Computed values

In the lab, BN (hexagonal, AA' stacking, P63/mmc) at ambient pressure shows a highest zone-centre phonon of 1366 cm⁻¹ (Raman spectroscopy). According to PBE, wurtzite BN (at 4 GPa) (remark: without LO-TO splitting) has a top optical phonon of 1121 cm⁻¹.
According to PBEsol, PdSi (palladium silicide) in Pm$\bar{3}$m, #221 (at 1.5 GPa) (remark: without LO-TO splitting) has a top optical phonon of 167 cm⁻¹.